Calculated properties

At the rVV10 level, K substituting for Hf (KHf) in 1T-hafnium ditelluride in P-3m1 (1 of 9 replaced) shows a substitution energy of 2.32 eV.
At the r²SCAN level, Ag5Ni4 in I4/mmm shows a formation energy from the elements of 0.24 eV atom⁻¹.
According to r2SCAN+SOC, the neutral Ta vacancy (VTa) in Nb5TaC3 in R3 (36-atom host supercell) has a density of states within about 0.4 eV of the Fermi energy of 0.483 states/eV per atom.
At the SCAN+rVV10 level, a neutral In self-interstitial (In_i) in Al4In2P5Sb in P3m1 (36-atom cell, chemical potentials of the pure elements) (remark: doubtful: it includes the strain energy of another functional's geometry) shows an E_f of 3.51 eV.
At the PET-OMat-S (machine-learned potential) level, a (11-20) slab of Ga2In2PSb3 in P3m1 (6.5 Å thick) shows a surface energy γ of 0.37 J/m².
At the HISS level, a neutral P vacancy in tetragonal GeP in I4mm (32-atom cell) shows a density of states within about 0.4 eV of the Fermi energy of 0.208 states/eV per atom.
According to HSE06, a (1 1 0) slab of Al5RhIr4 in P4/mmm (8.5 Å thick) has a density of states within about 0.2 eV of the Fermi energy of 0.241 states/eV per atom.
According to HLE17, a (1 0 0) slab of ZnBeSe2 in Pmn21 (9.5 Å thick) has an IP of 7.40 eV.
According to PBEsol, HgPbSnO2Cl2 in Cm has a mean atomic volume of 21.2 Å^3/atom.
According to PBEsol, O substituting for N (ON) (site 1 of 7) in NbTi5ZrN7 in Cm (1 of 21 replaced) has a substitution energy of -1.65 eV.
According to r²SCAN, a sheet of MoVTe4 in Cm (3 layers) has a density of states within about 0.2 eV of the Fermi energy of 0.456 states/eV per atom.
According to HSE06, ordered LuSe0.75S0.25 in Pm-3m has a mean atomic volume of 21.5 Å^3/atom.
According to HSE12, a (11-20) slab of BiZnSrH in P3m1 (13.5 Å thick) has a theoretical energy gap of 1.95 eV.
According to r²SCAN, the neutral Ti vacancy (VTi) in Nb2TiGe2 in P4/mbm (30-atom host supercell) has an average displacement of first-nearest-neighbor atoms away from the defect site of -0.129 Å and a largest displacement of a host atom of 0.134 Å.
At the r²SCAN level, a (11-20) slab of Cu5Co3 in R-3m (4.9 Å thick) shows a net magnetic moment μ of 0.75 μB per atom.
According to PBEsol, magnesium selenite in Pnma has a theoretical energy gap of 3.92 eV.
At the r2SCAN+rVV10 level, a (10-10) slab of Al3ZnTi2 in P63/mmc (13.3 Å thick) shows a surface energy γ of 1.95 J/m².
According to rev-vdW-DF2, zirconium triselenide in P21/m has a mean atomic volume of 23.9 Å^3/atom. In the lab, it shows a volume of 23.74 Å³/atom (diffraction).
At the PET-MAD-S 1.6 (machine-learned potential) level, a neutral Ga-on-Mo antisite defect (GaMo) in Ga5MoHf2 in I4/mmm (32-atom cell, chemical potentials of the pure elements) shows an E_f of -0.60 eV.
At the HSE06 level, the (001) surface of GaVO4 in C2/m (12.4 Å film) shows an EA of 4.21 eV.
At the rVV10 level, Sc3LaH4I8 in Imm2 (remark: doubtful) shows an electron effective mass m* of 1.49 m0.
According to r2SCAN+rVV10, MnPbBr4 in P2/m has a max. atomic spin moment m_s of 4.625 μB.
At the BEEF-vdW level, P substituting for N (PN) (site 1 of 3) in Hf4ScN5 in C2/m (1 of 15 replaced) shows a density of states within about 0.4 eV of the Fermi energy of 0.287 states/eV per atom.
According to r2SCAN+D3(BJ)-ATM+SOC, a neutral S-on-Se antisite defect (SSe) (site 3 of 3) in Pt5S4Se3Te3 in P1 (30-atom host supercell) has a density of states within about 0.4 eV of the Fermi energy of 0.231 states/eV per atom.
At the r²SCAN level, S substituting for N (SN) (site 3 of 4) in Sc4Y3N7 in Immm (1 of 14 replaced) shows an a-axis lattice constant of 3.328 Å, a lattice parameter b of 4.771 Å, a length of lattice vector c of 23.46 Å, an average distance from the dopant site to its 6 nearest neighbors of 2.542 Å and a relative variation of the volume per atom of 3.451 %.
At the SevenNet-0 (machine-learned potential) level, Co substituting for Ni (CoNi) in NiY2N2 in I4/mmm (1 of 5 replaced) shows a substitution energy of 0.25 eV.
According to PBEsol, the neutral Rb vacancy (Vac_Rb) in VRbBr3 in P63/mmc (30-atom cell, chemical potentials of the pure elements) has an E_f of 1.65 eV.
According to r²SCAN, a (1 0 0) slab of HgMnRb2Cl6 in Fm-3m (7.2 Å thick) (remark: not the ground state; doubtful: the run may have ended in a false, metastable or unconverged electronic or spin state) has a max. atomic spin moment m_s of 3.089 μB.
At the PBEsol level, a neutral O vacancy (site 1 of 2) in Ti2VO6 in P42/mnm (36-atom cell) shows a M_tot per cell of 6 μB and a max. atomic spin moment m_s of 1.066 μB.
According to LDA, Co substituting for Mo in Mo2GaC MAX phase in P63/mmc (1 in 16) (remark: doubtful: it includes the strain energy of another functional's geometry) has a substitution energy of 0.54 eV.
According to LDA, Ag substituting for Ge (AgGe) in chalcopyrite zinc germanium arsenide in I-42d (1 of 8 replaced) (remark: doubtful: it includes the strain energy of another functional's geometry) has a substitution energy of 2.02 eV.
At the EV93 level, a (0 0 1) slab of In2Au3Pd6Sb in Immm (12.9 Å thick) shows a work function of 4.09 eV.